DFT results

compound, space group, system, functional, remark, result, measured
Pb2SnCd2Se5, No. 107, -, PET-OMat-S (machine-learned potential), -, E_form -0.48 eV/atom, -
Zr5Pt4Au, No. 123, -, DFT (r2SCAN), -, D(E) averaged from about 0.2 eV below to about 0.2 eV above E_F 0.922 states/eV per atom, -
YbBr2, Pnnm, -, hybrid DFT (HSE06), doubtful: two programs disagree under PBEsol, atomic volume 32.6 Å³/atom, volume 33.46 Å³/atom (diffraction)
La2AsSe, Fmmm, -, DFT (r2SCAN), -, E_form -2.11 eV/atom, -
MnAl, No. 221, (110) plane strained biaxially by +1%, hybrid DFT (HSE06), -, magnetic moment per atom 1.80 Bohr magnetons per atom, -
C6H11NO5, P1, +1.5% uniaxial strain along [010], r2SCAN+D3(BJ), -, atomic volume 8.0 Å³/atom, "unstrained C6H11NO5 (P1): volume 8.15 Å³/atom (150 K, diffraction)"
hexagonal ZnTe, No. 186, "uniaxial ε_[11-20] = +2%, ε_⊥ = 0", HSE12s, -, calculated smallest direct gap 2.199 eV; orientationally averaged effective hole mass (harmonic average) 0.333 m₀, "ZnTe (P63mc): band gap 2.3 eV (nanostructure, micro-photoluminescence of single nanowires at room temperature); unstrained ZnTe (F-43m): hole mass 0.6 m_e (300 K)"
RhCo6Al, No. 187, -, vdW-DF2, -, D(E) averaged from about 0.2 eV below to about 0.2 eV above E_F 1.312 states/eV per atom; electron spin polarization in an energy window around E_F -56.41 %; largest single-site spin moment (m_max) 1.486 μB, -